DFT results

## wurtzite beryllia [P6<sub>3</sub>mc]
PBE+D3 results
remark: the highest of several in any direction
LO phonon frequency at Γ: 1090 1/cm
experimental value: zone-centre LO phonon 1095 cm⁻¹ (wurtzite (bromellite), A1)

## rock-salt NaCl [Fm-3m]
RPBE results
C<sub>33</sub>: 36.8 GPa
C<sub>44</sub>: 12.1 GPa
C<sub>66</sub>: 12.1 GPa
experimental value: C44 12.6 GPa (rock-salt, single crystal, 293 K), C66 12.8 GPa (single crystal)

## cubic nickel diselenide
vdW-DF-cx results
formation energy: -0.29 eV/atom
experimental value: formation enthalpy -108.78 kJ/mol

## Li3Al2 [R-3m]
r2SCAN0 results
a: 4.428 Å
c: 14.225 Å
experimental value: a = 4.508, c = 14.259 Å

## marcasite-type ruthenium diantimonide [Pnnm]
rVV10 results
a: 6.078 Å
lattice constant b: 6.832 Å
c: 3.270 Å
experimental value: a = 5.951, b = 6.674, c = 3.179 Å (X-ray diffraction, on the paper's own axes)

## GdAs [Fm-3m]
rVV10 results
volume per atom: 26.0 Å^3/atom
experimental value: volume 25.08 Å³/atom (diffraction)

## antifluorite diberyllium carbide
HSE06 hybrid DFT results
volume per atom: 6.7 Å^3/atom
experimental value: volume 6.77 Å³/atom (diffraction)

## Ti2GeC MAX phase [P63/mmc]
PET-OMAD, Reuss's bound at 300 K, on a structure that the potential relaxed and DFT didn't results
bulk modulus K: 149 GPa
experimental value: bulk modulus 211 GPa (MAX phase)